Q: What does PBE+D3(BJ) give for Sb on the Ge site (Sb_{Ge}) (site 5 of 6) in ordered Sn₀.₄Ge₀.₆ (Cm, no. 8) (with 16.7% antimony) (remark: doubtful)?
A: The density of states within about 0.4 eV of the Fermi energy is 0.287 states/eV per atom.

Q: What does DFT (PBEsol) give for Al substituting for Si in WGeSi (I4mm) (1 in 9)?
A: The substitution energy E_sub is 0.05 eV.

Task: estimate the DFT (PBE) result for VRuN (I-4m2, no. 119).
Answer: calculated band gap 0.00 eV

Q: What does PET-OMAD-S (machine-learned potential) give for AgTe₃ (Im-3m, no. 229)?
A: The isotropic shear modulus μ (Hill approximation) is 20.40 GPa, the modulus of elasticity (Hill average) is 54.79 GPa, the stiffness matrix element C11 is 117.1 GPa, the stiffness matrix element C12 is 28.66 GPa, the stiffness matrix element C44 is 11.44 GPa and the isotropic Poisson ratio (VRH) is 0.343.

Q: What does DFT (PBEsol) give for ordered CdTe₀.₅Se₀.₂₅S₀.₂₅ (P-42m, no. 111)?
A: The V/N is 29.9 A^3/atom.

Q: What does PBE+D3 give for a neutral Si vacancy defect (Vac_{Si}) (6-fold site) in ordered Ge₁.₅Si₁.₅N₄ (Imm2, no. 44) (28-atom host supercell, chemical potentials taken from the elemental phases) (remark: doubtful: it includes the strain energy of another functional's geometry)?
A: The ΔE_f is 9.06 eV.

Q: What does AM05 give for a neutral Si vacancy defect (Vac_{Si}) in hafnium orthosilicate (F-43m, no. 216) (24 atoms per supercell)?
A: The total magnetic moment per cell is 4 Bohr magnetons and the largest local magnetic moment (spin contribution) is 1.146 Bohr magnetons.

Task: estimate the HSE06@PBE result for the (010) facet of ordered Ga₀.₂Al₀.₈As (Cm, no. 8) (thickness t = 6.0 Å).
Answer: calculated band gap 1.04 eV

Q: What does RPBE give for the (010) facet of NbVO₅ (Cm, no. 8) (thickness t = 7.5 Å)?
A: The ionization potential is 6.81 eV.

Q: What does DFT (PBEsol) give for NdTaO4 (P2/c)?
A: The lattice parameter along the a axis is 5.208 Å, the unit-cell parameter b is 5.577 Å, the unit cell dimension c is 5.383 Å, the mass per unit volume is 8.330 g cm⁻³, the average nearest-neighbor distance ⟨d_NN⟩ is 1.997 Å and the β angle of the conventional unit cell is 97.14 °.
As measured, NdTaO4 (P2/c) has a = 5.24 Å (on the paper's own axes).

Task: estimate the PBE+D3(BJ) result for I substituting for Se (next to 3 W) in TaWS2Se2 (P3m1) (1 in 8) (remark: doubtful: the average over energy may be far from the value at the Fermi level itself, and can even change the other way).
Answer: density of states within about 0.4 eV of the Fermi energy 0.349 states/eV per atom

Task: estimate the DFT (r2SCAN) result for ordered Mg₀.₅Zn₀.₅Bi₂O₆ (Pm, no. 6).
Answer: ΔE_f -1.09 eV/atom

Q: What does DFT (PBEsol) give for ordered BiSbSe₀.₅Te₂.₅ (Cm, no. 8)?
A: The ΔE_f is -0.18 eV/atom.

Q: What does PW91 give for the (110) surface of rutile TiO2 (P42/mnm) (9.7 Å film)?
A: The ionization potential is 7.40 eV.
In experiments on it, the ionisation energy is 8 eV ((110) face).

Task: estimate the PW91 result for the (11-20) surface of TiAs (P63/mmc) (3.7 Å film).
Answer: work function φ 4.76 eV

Q: What does DFT (r2SCAN) give for neutral Al on the Li site (Al_{Li}) in lithium aluminide (I4₁/amd, no. 141) (32-atom supercell at -0.75% equibiaxial strain parallel to (001), Al-rich growth conditions) (remark: doubtful: it includes the strain energy of another functional's geometry)?
A: The ΔE_f is 0.87 eV.

Q: What does DFT (PBE) give for the (010) facet of ordered Ta₀.₄Nb₀.₆N (Amm2, no. 38) (thickness t = 7.4 Å)?
A: The calculated band gap is 0.00 eV.

Q: What does DFT (PBEsol) give for the (11-20) facet of In₄NP₃ (R3m, no. 160) (thickness t = 8.1 Å) (remark: doubtful: it includes the strain energy of another functional's geometry)?
A: The surface formation energy is 0.58 J/m^2.

Task: estimate the DFT (PBE) result for NaLiSe (F-43m, no. 216).
Answer: calculated min. direct gap 2.511 eV

Task: estimate the RPBE result for P on the C site (P_{C}) in HfZr₂CN₂ (P-3m1, no. 164) (1 of 4 replaced).
Answer: density of states within about 0.4 eV of the Fermi energy 0.301 states/eV per atom

Q: What does DFT (r2SCAN) give for neutral Mg on the Ti site (Mg_{Ti}) in Mg₂TiGeO₆ (R3, no. 146) (40 atoms per supercell)?
A: The total magnetic moment per cell is 2 Bohr magnetons and the largest local magnetic moment (spin contribution) is 0.203 Bohr magnetons.

Task: estimate the DFT (LDA) result for a neutral Br vacancy defect (Vac_{Br}) in CdSbS₂Br (C2/m, no. 12) (30-atom host supercell, chemical potentials taken from the elemental phases).
Answer: ΔE_f 2.98 eV

Task: estimate the r2SCAN+rVV10 result for neutral Bi on the Zr site (Bi_{Zr}) in half-Heusler ZrCoBi (48-atom host supercell, chemical potentials taken from the elemental phases) (remark: doubtful: it includes the strain energy of another functional's geometry).
Answer: ΔE_f 3.06 eV

Task: estimate the PBE+D3(BJ) result for an isolated sheet of cuprous iodide (P3m1, no. 156) (N = 2 layers).
Answer: calculated band gap 1.86 eV
When bulk CuI (F-43m) is measured, the band gap is 2.95 eV (298 K).

Task: estimate the DFT (LDA) result for N on the O site (N_{O}) (site 1 of 4) in Mg₄CdCuO₆ (P2/m, no. 10) (with 4.17% nitrogen).
Answer: lattice parameter along the a axis 5.261 Å, unit-cell parameter b 2.978 Å, unit cell dimension c 7.501 Å, average distance from the impurity site to the 5 nearest atoms 2.111 Å and relative change in volume per atom 0.159 %

Task: estimate the AM05 result for a neutral O vacancy defect (Vac_{O}) (next to 1 W) in ordered W₀.₅Mo₀.₅O₃ (P4mm, no. 99) (32 atoms per supercell) (remark: doubtful).
Answer: total magnetic moment per cell 0.038 Bohr magnetons

Task: estimate the DFT (PBE) result for the (10-10) facet of 1T-nickel ditelluride (thickness t = 10.0 Å).
Answer: average nearest-neighbor distance ⟨d_NN⟩ 2.551 Å, slab thickness between the outermost nuclei 8.808 Å and min. internuclear distance 2.542 Å

Q: What does HSE06@PBE give for the (010) surface of HgP4 (P21/c) (15.6 Å film)?
A: The calculated min. direct gap is 1.086 eV.

Task: estimate the DFT (r2SCAN) result for RhNiPb₄ (I422, no. 97).
Answer: density of states within about 0.4 eV of the Fermi energy 0.591 states/eV per atom

Task: estimate the DFT (PBEsol) result for the (001) surface of rutile VO2 (P42/mnm) (5.6 Å film).
Answer: average nearest-neighbor distance ⟨d_NN⟩ 1.775 Å, slab thickness between the outermost nuclei 4.410 Å and min. internuclear distance 1.742 Å

Q: What does DFT (PBEsol) give for a neutral Cu vacancy in Y2InCu (P4/mmm) (32-atom cell)?
A: The density of states within about 0.4 eV of the Fermi energy is 0.884 states/eV per atom.

Task: estimate the PBE+D3(BJ) result for As on the Se site (As_{Se}) in Sn₃S₅Se (P3m1, no. 156) (1 of 4 replaced).
Answer: lattice parameter along the a axis 3.678 Å, unit cell dimension c 17.76 Å, average distance from the impurity site to the 3 nearest atoms 2.726 Å and relative change in volume per atom -0.170 %